Calculated properties

[MACE-MPA-0 (machine-learned potential)] OsNbAg2O6 (#148): lowest optical phonon at the zone centre (negative if imaginary) = 65.37 cm⁻¹
[PBE+D3(BJ)] HgBi2TiO6 (P4mm): formation energy = -1.58 eV per atom
[CHGNet 0.3.0+D3(BJ) (machine-learned potential)] CdGa2SnO6 (P-3m1), -1% biaxial strain in the (0001) plane: volume = 12.4 Å³ per atom
[DFT (PBE)] TiWO4 (#12), -1% biaxial strain in the (001) plane: lattice constant a = 9.829 Å, lattice constant b = 3.783 Å, lattice constant c = 7.968 Å, density = 7.010 g/cm³, mean distance to the nearest neighbour = 1.954 Å, shortest distance from Ti to its first shell of neighbours = 1.919 Å
[DFT (PBE)] Cu2ScAlO4 (P-3m1) (remark: without LO-TO splitting): highest zone-center phonon = 732 cm⁻¹
[GW (G0W0 from PBEsol)] zinc-blende BP (#216), +2.25% biaxial strain in the (001) plane: computed smallest direct gap = 3.929 eV; vs experimental value: BP (F-43m): smallest direct gap 4.25 eV (film, photo- and electroreflectance)
[DFT (PBE)] ordered Hf0.5Ti0.5O2 (#12), +1.5% biaxial strain in the (001) plane: computed smallest direct gap = 3.341 eV
[HSE06@PBE] PbZrO3 (Amm2), -1.6% biaxial strain in the (010) plane: computed band gap = 3.68 eV